Q: What does GGA-PBE give for a 2D sheet of AgCdSb₃ in I4mm, #107 (1L)?
A: The density of states within about 0.2 eV of the Fermi level is 0.438 states/eV per atom.

Task: estimate the PET-OMat-S (machine-learned potential) result for NaLiV₂O₆ in C2/c, #15.
Answer: volume 14 Å³/atom
As measured, NaLiV2O6 (C2/c) has a volume of 13.27 Å³/atom (diffraction).

Q: What does optB86b-vdW give for the (001) surface of tetragonal scheelite BiVO4 in I41/a (8.7 Å film)?
A: The electron affinity is 5.4 eV.

Task: estimate the GGA-PBEsol result for NaAgLi₂S₂ in P4̄m2, #115 (remark: doubtful: it includes the strain energy of another functional's geometry).
Answer: energy of mixing from NaLiS and AgLiS in the F-43m structure 5.345 meV/atom

Task: estimate the GGA-PBE result for CoNiSi₄ in C2/m, #12.
Answer: density of states within about 0.4 eV of the Fermi level 0.205 states/eV per atom

Task: estimate the GGA-PBE result for Hf2NbTa2C5 in Imm2.
Answer: density of states within about 0.4 eV of the Fermi level 0.288 states/eV per atom

Q: What does r²SCAN give for a neutral vacancy on the Nb sublattice in NbWAl₆ in P4/mmm, #123 (32-atom simulation cell, with respect to the elemental phases)?
A: The defect formation energy is 2.5 eV.

Task: estimate the HSE06 result for a (100)-oriented surface of ordered PbS₀.₅Se₀.₅ in Pmn2₁, #31 (film thickness 8.6 Å).
Answer: calculated band gap 1.6 eV
When bulk PbS0.5Se0.5 (alloy, Fm-3m) is measured, the band gap is 0.33 eV (300 K).

Task: estimate the RPBE result for a 2D sheet of NbW₂S₃Se₃.
Answer: work function 5.3 eV

Q: What does GGA-PBEsol give for the (110) surface of chalcopyrite CuGaSe2 in I-42d (4.0 Å film)?
A: The surface energy is 0.4 J/m2.

Task: estimate the GGA-PBEsol result for a neutral vacancy on the In sublattice in Sc₂InAl₂N₅ in R3m, #160 (supercell of 40 atoms).
Answer: largest spin moment on one atom 0.159 μB

Task: estimate the HSE03 result for a (112̄0)-oriented surface of MgMnMo₂N₄ in P3̄m1, #164 (film thickness 5.7 Å).
Answer: largest spin moment on one atom 3.292 μB

Q: What does LDA give for a neutral Sb vacancy (next to 1 Al and 3 Ga) in GaAlSb2 in R3m (28-atom cell)?
A: The mean outward shift of the defect site's first shell of neighbours is -0.409 Å and the largest shift of a host atom is 0.737 Å.

Q: What does GGA-PBEsol give for a (010)-oriented surface of ordered Hf₀.₅Zr₀.₅O₂ in P2₁/m, #11 (film thickness 3.6 Å)?
A: The calculated smallest direct gap is 3.761 eV.

Task: estimate the r²SCAN+SOC result for ScAuGe in P63mc.
Answer: density of states within about 0.2 eV of the Fermi level 0.282 states/eV per atom

Q: What does PET-MAD-S 1.6 (machine-learned potential) give for YNi2B2C in I4/mmm?
A: The volume is 11 Å³/atom.

Q: What does SevenNet-l3i5+D3(BJ) (machine-learned potential) give for TiGe2O6 in C2?
A: The volume is 15 Å³/atom.

Q: What does GGA-PBEsol give for a (100)-oriented surface of R-Nb₂O₅ (film thickness 6.4 Å)?
A: The calculated band gap is 2.0 eV.
As measured, bulk Nb2O5 (amorphous) has a band gap of 3.4 eV.

Task: estimate the MACE-MPA-0+D3(BJ) (machine-learned potential) result for In substituting for Cd in Be3CdO4 in Pm (1 in 4).
Answer: substitution energy -0.4 eV

Task: estimate the HSE06 result for ordered In₀.₄Ga₀.₆N in Cm, #8.
Answer: calculated widest gap near the Fermi level 1.288 eV and calculated gap between filled and empty levels 1.288 eV
As measured, In0.4Ga0.6N (alloy, P63mc) has a band gap of 2.05 eV (film, optical transmission).

Q: What does PBE+D3(BJ) give for a neutral vacancy on the Te sublattice (site 4 of 8) in ordered Mo₀.₂₅W₀.₇₅Te₂ in Pm, #6 (supercell of 24 atoms)?
A: The mean outward shift of the defect site's first shell of neighbours is -0.061 Å and the largest shift of a host atom is 0.256 Å.

Q: What does HSE06 give for TiSiC₂ in R3m, #160?
A: The calculated widest gap near the Fermi level is 2.085 eV and the calculated gap between filled and empty levels is 2.085 eV.

Q: What does WC give for In2Al2S5O in C2 (remark: doubtful: it includes the strain energy of another functional's geometry)?
A: The energy of mixing from InAlO3 and InAlS3 in the R32 structure is 72.78 meV/atom.

Q: What does LDA give for a (111)-oriented surface of fcc Co (film thickness 12.0 Å)?
A: The net moment is 1.6 μB/atom.

Q: What does GGA-PBE give for a (010)-oriented surface of CaBi₂ in Cmcm, #63 (film thickness 8.4 Å)?
A: The work function is 3.4 eV.

Q: What does GGA-PBEsol give for the (100) surface of HfO2 in Pca21 (10.4 Å film)?
A: The calculated band gap is 4.0 eV.
In the lab, bulk HfO2 (phase not stated) shows a band gap of 5.65 eV (300 K).

Q: What does r²SCAN+D3(BJ) give for HfZr2Se6 in R-3?
A: The lattice constant a is 6.536 Å, the lattice constant c is 18.55 Å, the density is 6.060 g/cm³, the mean distance to the nearest neighbour is 2.672 Å and the mean spacing of the layers is 6.183 Å.

Q: What does GGA-PBEsol give for a (001)-oriented surface of PdF₂ in Pa3̄, #205 (film thickness 7.9 Å) (remark: doubtful: the cells may differ in a second way, such as a distortion that only some of them made, so their differences needn't come from the stated change)?
A: The ionization energy is 6.5 eV.

Q: What does r²SCAN give for La substituting for Zr in ZrSe₃ in P2₁/m, #11 (12.5% La doping)?
A: The density of states within about 0.4 eV of the Fermi level is 0.302 states/eV per atom.

Task: estimate the MACE-MPA-0 (machine-learned potential) result for HfCoNiSi₂ in C2/m, #12 (remark: without LO-TO splitting).
Answer: top optical phonon 478 cm-1

Task: estimate the GGA-PBE result for Ga₂AsBi in P4̄m2, #115.
Answer: lattice constant a 4.310 Å and lattice constant c 6.121 Å

Task: estimate the r²SCAN result for a (100)-oriented surface of AgCuIn₄ in I422, #97 (film thickness 13.8 Å).
Answer: density of states within about 0.2 eV of the Fermi level 0.423 states/eV per atom